At the MS2 level, Na3Li(SO4)2·6H2O (R3c) shows a C33 of 55.1 GPa, a C44 of 13.1 GPa and a C66 of 17.6 GPa.
According to HSE06, W2BiEuO9 (Pnma) has a site-resolved spin magnetic moment of Eu of 5.89 μB.
According to vdW-DF3-opt2, Al2Co3Si3O12 garnet has an average volume per atom of 9.4 Å³ per atom. Experiment gives it a volume of 9.40 Å³/atom (diffraction).
At the BEEF-vdW level, cubic Co3O4 shows an average volume per atom of 9.7 Å³ per atom. As measured, it has a volume of 9.37 Å³/atom (diffraction).
At the PBE+D3 level, natalyite (VNaSi2O6) shows a lattice parameter a of 9.699 Å, a lattice parameter b of 8.689 Å, a c lattice constant of 5.285 Å and a unit-cell angle β of 106.10 °. In the lab, VNaSi2O6 (C2/c) shows a = 9.634, b = 8.741, c = 5.296 Å (on the paper's own axes).
According to r²SCAN-L, paraelectric SbSI has a computed minimum direct energy gap of 1.90 eV. In the lab, it shows a smallest direct gap of 1.88 eV (paraelectric, along c, 298 K, E parallel to c, absorption edge).
According to PBE+D3, BiAgCs2Br6 (Fm-3m) has a ΔH_f of -1.14 eV atom⁻¹.
At the HSE06, corrected for spin-orbit coupling level, hexagonal Laves phase Fe2Ta shows a ΔH_f of -0.01 eV atom⁻¹. Measurements on Fe2Ta (P63/mmc) find a formation enthalpy of -13.8 kcal/mol (298 K).